PBEsol predicts that Li₇O₂Cl₃ in I4/mmm (under 6 GPa) (remark: without LO-TO splitting) has a highest zone-center phonon of 700 cm-1.

PBEsol predicts that Cu₂ScBaSi₂ in P-3m1 (remark: without LO-TO splitting) has a highest zone-center phonon of 317 cm-1.

PBEsol gives WLiRbO₄ in I-4 (-2.4% strain applied along the [001] axis) (remark: without LO-TO splitting) a highest zone-center phonon of 944 cm-1.

r2SCAN predicts that ZnPd₂Sc₃ in P4/mmm (remark: without LO-TO splitting) has a highest zone-center phonon of 257 cm-1.

PET-MAD-S 1.6 (machine-learned potential) predicts that Ga₅Zr₃ in Pmmm (remark: without LO-TO splitting) has a highest zone-center phonon of 243 cm-1.

PBEsol gives CsAlSeS in Ama2 (+1% uniaxial strain along [001], other dimensions held) (remark: without LO-TO splitting) a highest zone-center phonon of 492 cm-1.

MEAM (force field) predicts that Ni₅Cr in P4/mmm (remark: without LO-TO splitting) has a highest zone-center phonon of 309 cm-1.

PBEsol predicts that CuAu in I4₁/amd (remark: without LO-TO splitting) has a highest zone-center phonon of 181 cm-1.

HSEsol predicts that CoMn in Pmma (+1% biaxial strain in (001), no Poisson relaxation) (remark: without LO-TO splitting) has a highest zone-center phonon of 317 cm-1.

r2SCAN predicts that BeCd4SSe4 in Imm2 (remark: without LO-TO splitting) has a highest zone-center phonon of 467 cm-1.

PBEsol gives MgCu2HfTe4 in I-42m (-1% biaxial strain in the (001) plane) (remark: without LO-TO splitting) a highest zone-center phonon of 249 cm-1.

PBEsol gives Zn₂BeMgS₄ in R3m (remark: without LO-TO splitting) a highest zone-center phonon of 597 cm-1.

MACE-MPA-0 (machine-learned potential) gives AgScOSe in P4/nmm (remark: without LO-TO splitting) a highest zone-center phonon of 478 cm-1.

PBEsol predicts that Bi₂CeAg₃ in P-3m1 (remark: without LO-TO splitting) has a highest zone-center phonon of 131 cm-1.

Stillinger-Weber (force field) predicts that Cd3Hg2S5 in R3m (-3% uniaxial strain along [0001]) (remark: without LO-TO splitting) has a highest zone-center phonon of 382 cm-1.

r2SCAN predicts that Pt3CuAl2 in P3m1 (+2.4% biaxial strain in the (0001) plane) (remark: without LO-TO splitting) has a highest zone-center phonon of 399 cm-1.

r2SCAN gives ScYO3 in P21/m (remark: without LO-TO splitting) a highest zone-center phonon of 667 cm-1.

PBEsol+U+D3(BJ)+SOC predicts that Zn₃MgSe₂Te₂ in P3m1 (under 2 GPa) (remark: without LO-TO splitting) has a highest zone-center phonon of 335 cm-1.

PET-OMAD-S (machine-learned potential) gives HfSnSi₂O₈ in C2/m (remark: without LO-TO splitting) a highest zone-center phonon of 841 cm-1.

HSEsol+SOC predicts that BeHgMgS₃ in Imm2 (under biaxial strain of -1.5% in the (001) plane) (remark: without LO-TO splitting) has a highest zone-center phonon of 560 cm-1.

MACE-MPA-0 (machine-learned potential) predicts that TaZn2Sb in I-4m2 (remark: without LO-TO splitting) has a highest zone-center phonon of 185 cm-1.

SevenNet-0 (machine-learned potential) gives AlPd₂V in Fm-3m (remark: not the ground state; without LO-TO splitting) a highest zone-center phonon of 197 cm-1.

PET-OMat-S (machine-learned potential) predicts that YbCs₂Cl₄ in I4/mmm (remark: without LO-TO splitting) has a highest zone-center phonon of 248 cm-1.

vdW-DF2 predicts that TiLi₂F₆ in Fm-3m (remark: without LO-TO splitting) has a highest zone-center phonon of 611 cm-1.

PBEsol gives monoclinic Cu₂GeS₃ (under biaxial strain of -0.75% in the (001) plane) (remark: without LO-TO splitting) a highest zone-center phonon of 395 cm-1.

PBEsol gives anatase TiO₂ (remark: without LO-TO splitting) a highest zone-center phonon of 622 cm-1. As measured, it has a highest zone-centre phonon of 639 cm⁻¹ (anatase, powder, Raman).

PBEsol predicts that Zr2Si in I4/mcm (remark: without LO-TO splitting) has a highest zone-center phonon of 341 cm-1.

PET-MAD-S 1.6 (machine-learned potential) gives Y3Sc2Al2N7 in R-3m (remark: without LO-TO splitting) a highest zone-center phonon of 687 cm-1.

r2SCAN predicts that ordered AlAs₀.₂₅Sb₀.₇₅ in P3m1 (-1.5% strain applied along the [0001] axis) (remark: without LO-TO splitting) has a highest zone-center phonon of 364 cm-1.

EAM (force field) predicts that Al₃CuPd₂ in P-3m1 (remark: without LO-TO splitting) has a highest zone-center phonon of 255 cm-1.

HSE06 predicts that AgRhMo₂ in Pmmm (remark: without LO-TO splitting) has a highest zone-center phonon of 237 cm-1.

SevenNet-l3i5 (machine-learned potential) gives SnCaTe₂ in P4/mmm (remark: without LO-TO splitting) a highest zone-center phonon of 147 cm-1.